DFT results

## rocksalt sodium fluoride
PET-OMat-S (machine-learned potential) results
atomic volume: 13 Å3/atom
experiment: volume = 12.49 Å³/atom (341 K, diffraction)

## Sn2S3Se (C2/m, No. 12), free-standing 2D crystal, 2 layers
r2SCAN+D3(BJ) results
electron affinity (EA): 5.2 eV

## wurtzite zinc telluride (11-20) surface, 8.5 Å film
DFT (LDA) results
calculated energy band gap: 2.1 eV
experiment: ZnTe (P63mc): optical gap = 3.13 eV (nanostructure, 1.5 nm, (11-20) face, UV-Vis absorption)

## M-type LuTaO4 (C2/c), Ca substituting for Lu, 1 in 4
DFT-PBE results
remark: doubtful
net spin magnetic moment per cell: 0.873 μB
maximum local spin moment: 0.074 μB

## Ba2SrPbO (P4/mmm, No. 123)
PBE+D3(BJ) results
remark: doubtful: the cell and its end members may not have kept one structure
Ba3PbO–Sr3PbO mixing energy (Pm-3m endmembers as reference): 17.61 meV/atom

## gallium(II) selenide, Pb_Ga in a sheet, under +2% of biaxial strain in its plane, 1 in 18
DFT-PBEsol results
remark: doubtful: the moment doesn't fit the electron count, so bands are partly filled on this k-mesh
net spin magnetic moment per cell: 0.500 μB
maximum local spin moment: 0.061 μB

## ScInN2 (10-10) surface (R-3m, No. 166), 4.7 Å film
PET-OMAD-S (machine-learned potential) results
E_surf: 2.5 J/m^2

## Be2Al3GaO8 (Pm), Ge substituting for Al (site 2 of 3), 1 in 9
optB88-vdW results
calculated width of the largest electronic gap close to EF: 2.863 eV
calculated HOMO-LUMO energy gap ΔEHL: 0.000 eV

## NbNiSi (110) surface (F-43m, No. 216), 7.9 Å film
MACE-MPA-0 (machine-learned potential) results
E_surf: 2.1 J/m^2

## TaSi2 (Fddd), Zr substituting for Ta, 25% Zr
DFT-r2SCAN results
density of states within about 0.4 eV of the Fermi energy: 0.278 states/eV per atom

## GeSSe (P3m1, No. 156), free-standing 2D crystal, 1 layer
revPBE+D3(BJ) results
remark: doubtful: the gap is so narrow that the bands may be crossed or inverted
calculated energy band gap: 0.1 eV

## ZrMoN2 (11-20) surface (P-6m2, No. 187), 6.0 Å film
DFT-r2SCAN results
density of states within about 0.2 eV of the Fermi energy: 0.786 states/eV per atom

## LiMnAs (100) surface (P4/nmm, No. 129), 3.8 Å film
DFT (LDA) results
remark: not the ground state; doubtful: it includes the strain energy of another functional's geometry
E_surf: 1.1 J/m^2

## Sb4Se3Te3, As_Se (6-fold site) in a sheet, 1 in 6
DFT (LDA) results
work function: 5.4 eV

## SnSi3CGe3 (Cm), (010) surface, 3.8 Å film
DFT-PBEsol results
remark: doubtful: it includes the strain energy of another functional's geometry
E_surf: 0.7 J/m^2

## RbSmS2 (R-3m, No. 166)
DFT-PBEsol results
atomic volume: 28 Å3/atom
experiment: volume = 28.34 Å³/atom (293 K, diffraction)

## wurtzite cadmium selenide (10-10) surface (P6_3mc, No. 186), 3.7 Å film
DFT-HSE06 results
electron affinity (EA): 3.5 eV
experiment: CdSe (wurtzite, P63mc): electron affinity = 4.95 eV (300 K)

## tungsten disulphide, Br_S in a sheet, 1 in 24
DFT-PBEsol results
remark: doubtful
substitution energy E_sub: 2.0 eV

## Si5C2Ge3 (100) surface (I-4m2, No. 119), 7.1 Å film
DFT-PBE results
mean distance to the closest neighbouring atom: 2.095 Å
z_max − z_min of the slab's atomic positions: 6.224 Å
minimum interatomic distance: 1.844 Å

## Y3Sc2GaN6 (P3m1), neutral Ga-on-Sc antisite (site 1 of 2), 36-atom cell
B3LYP results
calculated width of the largest electronic gap close to EF: 1.903 eV
calculated HOMO-LUMO energy gap ΔEHL: 1.903 eV

## Mg4TeSSe2 (P2/m, No. 10)
DFT-PBEsol results
density: 4.115 g/cm3
mean distance to the closest neighbouring atom: 2.723 Å
mean bond length at the S site for 6-fold coordination: 2.718 Å
mean bond length at the Te site for 6-fold coordination: 2.819 Å

## Sc2TaNbO8 (P2, No. 3)
DFT-PBEsol results
average electron effective mass: 1.98 m₀

## Ga3Al3As2P4 (Cm, No. 8)
AM05 results
remark: doubtful
average electron effective mass: 0.35 m₀

## orthorhombic silver sulphate (001) surface, 6.1 Å film
DFT (LDA) results
ionization energy: 6.8 eV